With PBEsol, we obtain for Pt5NiAg4 [P4/mmm] (on the lattice of Pt5NiZn4) an electronic DOS in a window of about ±0.2 eV centered on the Fermi energy of 0.853 states/eV per atom, a largest on-site spin moment of 0.737 Bohr magnetons, a magneto-crystalline anisotropy energy per atom (positive values indicate an easy axis) of -0.039 meV atom⁻¹, a magnetocrystalline anisotropy constant K (K > 0 for an easy axis) of -0.459 MJ/m³ and an element-resolved orbital moment for the most magnetic element of 0.020 Bohr magnetons. With r²SCAN, we obtain for L10 CoPt [P4/mmm] (+1% uniaxial strain along [001], other dimensions held) an electronic DOS in a window of about ±0.2 eV centered on the Fermi energy of 0.749 states/eV per atom, an avg. Fermi velocity vF of 4.557 10⁵ m/s, a spin polarization P close to the Fermi level of -59.80 %, a largest on-site spin moment of 2.171 Bohr magnetons, a ΔE vs. the undeformed cell of 1.367 meV atom⁻¹ and a stress along the uniaxial loading direction (positive for tension) of 3.266 GPa. Experimentally, CoPt (P4/mmm) has an ordered moment of 1.7 μB (for Co, on a powder). Calculations on CaGeIn2 [Fm-3m, No. 225] (in the Li2CaGe lattice) with SCAN yield an electronic DOS in a window of about ±0.2 eV centered on the Fermi energy of 0.370 states/eV per atom and an avg. Fermi velocity vF of 10.10 10⁵ m/s. Calculations on Pd5Ti3 [P4/mmm, No. 123] (uniaxial strain ∥ [100]: +2.4%, transverse dimensions constant) with SOGGA yield an electronic DOS in a window of about ±0.2 eV centered on the Fermi energy of 0.666 states/eV per atom, a ΔE vs. the undeformed cell of 5.392 meV atom⁻¹ and a stress along the uniaxial loading direction (positive for tension) of 4.968 GPa. With PBEsol, we obtain for CoSn2 [I4/mcm] (-0.8% biaxial strain in the (100) plane) an electronic DOS in a window of about ±0.2 eV centered on the Fermi energy of 0.477 states/eV per atom, a ΔE vs. the undeformed cell of 1.797 meV atom⁻¹ and an average in-plane normal stress (+ tensile, − compressive) of -2.112 GPa. With HSE06, we obtain for AgAlPtTi [I-4m2, No. 119] (in the TiCoPtAl lattice) an electronic DOS in a window of about ±0.2 eV centered on the Fermi energy of 0.171 states/eV per atom and an avg. Fermi velocity vF of 2.914 10⁵ m/s. Calculations on CoMoPt [Cmmm, No. 65] with HSE06 yield an electronic DOS in a window of about ±0.2 eV centered on the Fermi energy of 0.682 states/eV per atom. With r2SCAN+rVV10, we obtain for BaRh2Ge2 [I4/mmm] an electronic DOS in a window of about ±0.2 eV centered on the Fermi energy of 0.243 states/eV per atom. Calculations on Sb3Te4 [R-3m] (on the lattice of Sb3Se4) with HSE06+D3(BJ) yield an electronic DOS in a window of about ±0.2 eV centered on the Fermi energy of 0.387 states/eV per atom. Calculations on NbWRuCu5 [Pmm2] with WC (remark: doubtful: the average over energy may be far from the value at the Fermi level itself, and can even change the other way) yield an electronic DOS in a window of about ±0.2 eV centered on the Fermi energy of 1.044 states/eV per atom. Calculations on Ni7Ti [P-6m2, No. 187] (in the VNi7 lattice) with r²SCAN (remark: doubtful) yield an electronic DOS in a window of about ±0.2 eV centered on the Fermi energy of 1.307 states/eV per atom, a spin polarization P close to the Fermi level of -70.67 %, a Voigt–Reuss–Hill shear modulus of 81.49 GPa, a Young's modulus (Voigt–Reuss–Hill average) of 220.0 GPa, a single-crystal elastic constant C11 of 358.5 GPa and a single-crystal elastic constant C12 of 196.9 GPa. Calculations on ScPt5As [P4/mmm] (on the lattice of YPt5As) with r²SCAN yield an electronic DOS in a window of about ±0.2 eV centered on the Fermi energy of 0.243 states/eV per atom, a Voigt–Reuss–Hill shear modulus of 60.15 GPa, a Young's modulus (Voigt–Reuss–Hill average) of 160.2 GPa, a single-crystal elastic constant C11 of 233.0 GPa, a single-crystal elastic constant C12 of 134.2 GPa and a single-crystal elastic constant C13 of 118.7 GPa. Calculations on Co2Ge4Hf3 [C2/m, No. 12] with HSE06 yield an electronic DOS in a window of about ±0.2 eV centered on the Fermi energy of 0.345 states/eV per atom. With LDA, we obtain for IrPdSi [P4/nmm] an electronic DOS in a window of about ±0.2 eV centered on the Fermi energy of 0.670 states/eV per atom. With SCAN, we obtain for ordered ScAs0.5Sb0.5 [R-3m, No. 166] (ε_biax = +1.5% in the (10-10) plane) an electronic DOS in a window of about ±0.2 eV centered on the Fermi energy of 0.166 states/eV per atom and an avg. Fermi velocity vF of 6.482 10⁵ m/s. Calculations on CoCu [Pm-3m, No. 221] with HSE06 yield an electronic DOS in a window of about ±0.2 eV centered on the Fermi energy of 0.408 states/eV per atom, a spin polarization P close to the Fermi level of -43.24 % and a largest on-site spin moment of 2.182 Bohr magnetons.